Simulation summary

DFT (PBEsol) run on W2MoSi6 in C222, -1% biaxial strain in the (010) plane finished: lattice parameter a = 4.530 angstrom, length of lattice vector b = 7.976 angstrom, lattice parameter c = 6.528 angstrom, ρ_calc = 8.901 g/cc, average nearest-neighbor distance = 2.533 angstrom, minimum first-shell distance around W = 2.549 angstrom
DFT (PBE) run on Zn4P2S in P4/mmm finished: lattice parameter a = 5.035 angstrom, lattice parameter c = 4.978 angstrom, ρ_calc = 4.678 g/cc, average nearest-neighbor distance = 2.493 angstrom
DFT (PBE) run on NbTiHfN3 in I4mm finished: lattice parameter a = 3.119 angstrom, lattice parameter c = 13.35 angstrom, ρ_calc = 9.238 g/cc, average nearest-neighbor distance = 2.146 angstrom
DFT (PBEsol) run on Ti4GeSi7 in C2 finished: lattice parameter a = 4.787 angstrom, length of lattice vector b = 8.224 angstrom, lattice parameter c = 8.531 angstrom, ρ_calc = 4.555 g/cc, average nearest-neighbor distance = 2.524 angstrom, β (conventional cell) = 90.01 degrees
DFT (PBE) run on Na3CaYSe4 in P-43m finished: lattice parameter a = 6.559 angstrom, ρ_calc = 3.023 g/cc, average nearest-neighbor distance = 2.826 angstrom
DFT (PBE) run on Zr3Hf2CN4 in I4mm, under uniaxial strain of +1% in the [110] direction finished: lattice parameter a = 3.259 angstrom, lattice parameter c = 22.99 angstrom, ρ_calc = 9.501 g/cc, average nearest-neighbor distance = 2.273 angstrom, minimum first-shell distance around Zr = 2.289 angstrom, d_max from Zr to its first coordination shell = 2.351 angstrom
DFT (PBE) run on Li6F5Br in P2/m, P = 2 GPa finished: lattice parameter a = 5.976 angstrom, length of lattice vector b = 3.024 angstrom, lattice parameter c = 7.199 angstrom, ρ_calc = 2.780 g/cc, average nearest-neighbor distance = 1.999 angstrom, minimum first-shell distance around Li = 1.849 angstrom
DFT (PBEsol) run on Ga2Zn3Cd3 in Amm2 finished: lattice parameter a = 5.169 angstrom, length of lattice vector b = 5.802 angstrom, lattice parameter c = 9.612 angstrom, ρ_calc = 7.752 g/cc, average nearest-neighbor distance = 2.761 angstrom
DFT (PBE) run on GeScInTe4 in F222 finished: lattice parameter a = 8.397 angstrom, length of lattice vector b = 8.405 angstrom, lattice parameter c = 12.14 angstrom, ρ_calc = 5.758 g/cc, average nearest-neighbor distance = 2.945 angstrom
DFT (PBEsol) run on Al4Y4Ge3Si in Amm2 finished: lattice parameter a = 11.43 angstrom, length of lattice vector b = 4.015 angstrom, lattice parameter c = 10.29 angstrom, ρ_calc = 4.992 g/cc, average nearest-neighbor distance = 2.754 angstrom, minimum first-shell distance around Ge = 2.690 angstrom
PBE+D3(BJ) run on Ru2Se3Te in P3m1 finished: lattice parameter a = 3.457 angstrom, lattice parameter c = 11.94 angstrom, ρ_calc = 7.613 g/cc, average nearest-neighbor distance = 2.513 angstrom
DFT (PBE) run on LiKHI in P4mm finished: lattice parameter a = 4.027 angstrom, lattice parameter c = 6.972 angstrom, ρ_calc = 2.555 g/cc, average nearest-neighbor distance = 2.403 angstrom, minimum first-shell distance around K = 2.922 angstrom, d_max from K to its first coordination shell = 2.922 angstrom
rVV10 run on Mn2SSe in P4mm, +0.5% biaxial strain in the (001) plane finished: lattice parameter a = 3.993 angstrom, lattice parameter c = 5.268 angstrom, ρ_calc = 4.366 g/cc, average nearest-neighbor distance = 2.394 angstrom, minimum first-shell distance around Se = 2.493 angstrom, d_max from Se to its first coordination shell = 2.493 angstrom
r2SCAN meta-GGA run on TiRuO3 in R3c, -1% biaxial strain in the (0001) plane finished: lattice parameter a = 4.831 angstrom, lattice parameter c = 15.13 angstrom, ρ_calc = 6.413 g/cc, average nearest-neighbor distance = 1.962 angstrom, minimum first-shell distance around O = 1.940 angstrom, d_max from O to its first coordination shell = 2.106 angstrom
DFT (PBEsol) run on NbTaN2 in P-3m1 finished: lattice parameter a = 2.949 angstrom, lattice parameter c = 11.07 angstrom, ρ_calc = 12.02 g/cc, average nearest-neighbor distance = 2.190 angstrom, minimum first-shell distance around Ta = 2.187 angstrom, d_max from Ta to its first coordination shell = 2.199 angstrom
rev-vdW-DF2 run on Mo3WO8 in P-6m2 finished: lattice parameter a = 2.821 angstrom, lattice parameter c = 19.99 angstrom, ρ_calc = 7.228 g/cc, average nearest-neighbor distance = 2.040 angstrom, minimum first-shell distance around W = 2.048 angstrom, d_max from W to its first coordination shell = 2.048 angstrom
DFT (PBE) run on Nb5C2N3 in R-3m finished: lattice parameter a = 3.148 angstrom, lattice parameter c = 38.41 angstrom, ρ_calc = 8.018 g/cc, average nearest-neighbor distance = 2.209 angstrom
DFT-LDA run on hexagonal NiMg2 in P6_222, under uniaxial strain of -3% in the [0001] direction finished: lattice parameter a = 5.114 angstrom, lattice parameter c = 12.52 angstrom, ρ_calc = 3.771 g/cc, average nearest-neighbor distance = 2.576 angstrom, minimum first-shell distance around Ni = 2.545 angstrom, d_max from Ni to its first coordination shell = 2.632 angstrom; vs experiment: unstrained NiMg2 (NiMg2 type, P6222): a = 5.19, c = 13.21 Å; unstrained NiMg2 (hexagonal, P6222): density 3.43 g/cm³ (calculated from unit cell)
DFT (PBE) run on Co2PdMn in P4mm finished: lattice parameter a = 2.789 angstrom, lattice parameter c = 13.10 angstrom, ρ_calc = 9.105 g/cc, average nearest-neighbor distance = 2.518 angstrom, minimum first-shell distance around Co = 2.412 angstrom, d_max from Co to its first coordination shell = 2.925 angstrom
DFT (PBEsol) run on Al3V3N8 in Pm, +1.5% biaxial strain in the (100) plane finished: lattice parameter a = 7.442 angstrom, length of lattice vector b = 3.223 angstrom, lattice parameter c = 7.908 angstrom, ρ_calc = 3.437 g/cc, average nearest-neighbor distance = 1.808 angstrom, minimum first-shell distance around V = 1.711 angstrom
DFT (PBEsol) run on Be12V in I4/mmm, -0.5% biaxial strain in the (001) plane finished: lattice parameter a = 7.183 angstrom, lattice parameter c = 4.154 angstrom, ρ_calc = 2.466 g/cc, average nearest-neighbor distance = 2.144 angstrom, minimum first-shell distance around V = 2.505 angstrom, d_max from V to its first coordination shell = 2.744 angstrom; vs experiment: unstrained Be12V (I4/mmm): density 2.39 g/cm³ (298 K); unstrained Be12V (I4/mmm): a = 7.251, c = 4.186 Å (X-ray diffraction)
DFT (PBEsol) run on WMo3N4 in P-6m2 finished: lattice parameter a = 2.837 angstrom, lattice parameter c = 11.35 angstrom, ρ_calc = 11.08 g/cc, average nearest-neighbor distance = 2.144 angstrom, minimum first-shell distance around Mo = 2.139 angstrom, d_max from Mo to its first coordination shell = 2.226 angstrom
r2SCAN meta-GGA run on CrSr2N3 in P-1, P = 6 GPa finished: lattice parameter a = 5.565 angstrom, length of lattice vector b = 5.861 angstrom, lattice parameter c = 6.556 angstrom, ρ_calc = 5.029 g/cc, average nearest-neighbor distance = 2.023 angstrom, minimum first-shell distance around N = 1.705 angstrom; vs experiment: CrSr2N3 (P-1): a = 5.718, b = 5.954, c = 6.659 Å (single crystal, 173 K, single-crystal X-ray diffraction, on the paper's own axes)
PBE+U run on VAgCaF6 in P-31c finished: lattice parameter a = 5.711 angstrom, lattice parameter c = 9.582 angstrom
DFT (PBEsol) run on titanium orthosilicate in C2, +2% (010) biaxial strain finished: lattice parameter a = 14.61 angstrom, length of lattice vector b = 5.145 angstrom, lattice parameter c = 9.502 angstrom, ρ_calc = 2.480 g/cc, average nearest-neighbor distance = 1.693 angstrom, minimum first-shell distance around Ti = 1.793 angstrom
r2SCAN meta-GGA run on γ-HMnO2 in P21/c, at 8 GPa finished: lattice parameter a = 5.174 angstrom, length of lattice vector b = 5.115 angstrom, lattice parameter c = 5.225 angstrom, ρ_calc = 4.614 g/cc, average nearest-neighbor distance = 1.355 angstrom, minimum first-shell distance around H = 1.030 angstrom; vs experiment: HMnO2 (P21/c): a = 5.3, b = 5.278, c = 5.307 Å (on the paper's own axes); HMnO2 (manganite (γ), P21/c) at ambient pressure: density 4.3 g/cm³
DFT (PBE) run on Mg2AsBr in R3m finished: lattice parameter a = 4.410 angstrom, lattice parameter c = 21.29 angstrom, ρ_calc = 2.826 g/cc, average nearest-neighbor distance = 2.580 angstrom, minimum first-shell distance around Mg = 2.478 angstrom, d_max from Mg to its first coordination shell = 2.555 angstrom
r2SCAN meta-GGA run on zinc sulphide in P3m1, -1.2% (0001) biaxial strain finished: lattice parameter a = 3.763 angstrom, lattice parameter c = 25.08 angstrom, ρ_calc = 4.208 g/cc, average nearest-neighbor distance = 2.318 angstrom, minimum first-shell distance around S = 2.318 angstrom, d_max from S to its first coordination shell = 2.329 angstrom; vs experiment: unstrained ZnS (phase not stated): density 3980 kg/m³, or 3.98 g/cm³ (298 K)
DFT (PBEsol) run on titanium phosphide in P6_3/mmc finished: lattice parameter a = 3.457 angstrom, lattice parameter c = 11.62 angstrom, ρ_calc = 4.354 g/cc, average nearest-neighbor distance = 2.440 angstrom; vs experiment: a = 3.48 Å (AsTi type), density 4.08 g/cm³ (hexagonal, 298 K)
DFT (PBE) run on GaFe3O6 in R3 finished: lattice parameter a = 5.047 angstrom, lattice parameter c = 13.82 angstrom, ρ_calc = 5.444 g/cc, average nearest-neighbor distance = 1.938 angstrom
PBE+U run on Rb2Ni2Nb4O13 in C2/m finished: lattice parameter a = 16.16 angstrom, length of lattice vector b = 3.982 angstrom, lattice parameter c = 9.616 angstrom, β (conventional cell) = 99.70 degrees
PBE+D3(BJ) run on Mo3TaS5Se3 in Pm, under uniaxial strain of -0.75% in the [001] direction finished: lattice parameter a = 5.608 angstrom, length of lattice vector b = 3.238 angstrom, lattice parameter c = 12.15 angstrom, ρ_calc = 6.518 g/cc, average nearest-neighbor distance = 2.440 angstrom, minimum first-shell distance around S = 2.405 angstrom